DFT results

crystal & symmetry & case & experiment & functional & V/N [Å^3/atom] \\
\hline
ZnBe$_3$Se$_4$ & P$\bar{4}$3m & - & - & r2SCAN & 18.5 \\
WNi$_3$Cu$_2$ & P2$_1$/m & - & - & r2SCAN & 11.6 \\
Sc$_3$MoN$_5$ & P$\bar{1}$ & without spin polarization & - & r2SCAN & 11.4 \\
NbMn$_2$ Laves phase & - & - & - & r2SCAN+rVV10 & 14.5 \\
Na$_2$ZrS$_3$ & C2/m & - & - & r2SCANh & 21.0 \\
B2 ScAl & Pm$\bar{3}$m & - & - & r2SCAN & 19.1 \\
ZrOSe & P4/nmm & - & - & r2SCAN+rVV10 & 17.0 \\
Co$_5$Ge$_2$ & C2/m & - & - & r2SCAN & 11.5 \\
Al$_3$O$_5$H & C2/c & - & - & r2SCAN & 7.8 \\
NbRu$_6$Ga$_5$ & Cmmm & - & - & r2SCAN & 13.8 \\
TlFeO3 & R3c & - & TlFeO3 (Pnma): volume = 11.28 Å³/atom (diffraction) & r2SCAN+U & 11.8 \\
Ba$_4$TiTa$_3$O$_{12}$ & P4/mmm & - & - & r2SCAN & 13.6 \\
Nb$_{16}$CrAl$_7$C$_8$ & P$\bar{6}$m2 & - & - & PBEsol & 14.3 \\
CuAuGeSe$_3$ & P2$_1$/c & - & - & r2SCAN+rVV10 & 23.1 \\
Re$_2$FeB$_6$ & P6$_3$/mmc & - & - & r2SCAN & 8.6 \\
CrAu$_5$ & C2/m & - & - & r2SCAN & 17.2 \\
Co$_2$Hf$_2$NbN$_5$ & P6$_3$/mmc & - & - & r2SCAN & 11.5 \\
NiTh$_3$N$_2$ & Cmcm & - & - & r2SCAN & 18.5 \\
wurtzite aluminum phosphide & - & - & - & r2SCAN+rVV10 & 20.5 \\
WB$_6$ & P6$_3$/mmc & - & - & r2SCAN & 7.9 \\
MoPNSe3 & Pmma & - & - & r2SCAN+rVV10 & 23.4 \\
ordered Ga$_{0.2}$Al$_{0.8}$N & Cmc2$_1$ & - & - & r2SCAN & 10.6 \\
TiTaN3 & Cmcm & - & - & r2SCAN & 12.4 \\
CsBaSi$_2$NH$_6$F$_{22}$ & P1 & - & - & r2SCAN & 14.1 \\